According to PBEsol, tetragonal LiH2N (under biaxial strain of -3% in the (110) plane) (remark: without LO-TO splitting) has a highest-frequency Γ mode without LO–TO splitting of 3405 cm-1. As measured, unstrained LiH2N (I-4) has a highest zone-centre phonon of 3310 cm⁻¹ (powder, FT-IR transmission).